First-principles data

Calculations on a neutral Nb interstitial (Nb_i) in Nb2 O8 Sc1 Y1 (P2, No. 3) (24-atom cell, from the pure elements) with MACE-MPA-0+D3(BJ) (machine-learned potential) yield an energy of formation of 2.83 eV. With DFT (PBE), we obtain for Ca2InN (Cmcm) a lattice parameter along the a axis of 3.510 Å, a b lattice parameter of 20.42 Å and a cell length c of 5.012 Å. Measurements on it find a = 3.532, b = 20.204, c = 4.969 Å (X-ray diffraction, on the paper's own axes). With DFT (PBE), we obtain for Lu incorporated on the Ba sublattice (Lu_Ba) in Ba1 Bi6 Sr1 (P4/mmm, No. 123) (1 in 4) a DOS within ~0.4 eV of EF of 0.536 states/eV per atom. With HSE06 hybrid DFT, we obtain for B1 N1 (Fmm2, No. 42) a calculated smallest direct gap of 5.936 eV. When B1 N1 (hexagonal (layered), P63/mmc) is measured, the smallest direct gap is 6.42 eV (film, 300 K, photocurrent excitation spectroscopy). Calculations on a neutral missing Cd atom (V_Cd) in Cd1 S2 Zn1 (P3m1, No. 156) (36-atom cell, from the pure elements) with DFT (PBE) yield an energy of formation of 3.66 eV. With PET-OMAD-S (machine-learned potential), we obtain for a neutral missing Al atom (V_Al) in Al1 As4 Ga3 (I222, No. 23) (under +0.5% of biaxial strain in the (100) plane, 32-atom cell, from the pure elements) an energy of formation of 3.35 eV. Calculations on Al incorporated on the Si sublattice (Al_Si) (site 1 of 2) in coesite (SiO2) (1 in 8) with MACE-MPA-0 (machine-learned potential) yield a substitution energy of 1.75 eV. Calculations on the (110) surface of fcc Ir (Fm-3m, No. 225) (5.5 Å film) with revPBE yield a DOS within ~0.2 eV of EF of 1.834 states/eV per atom.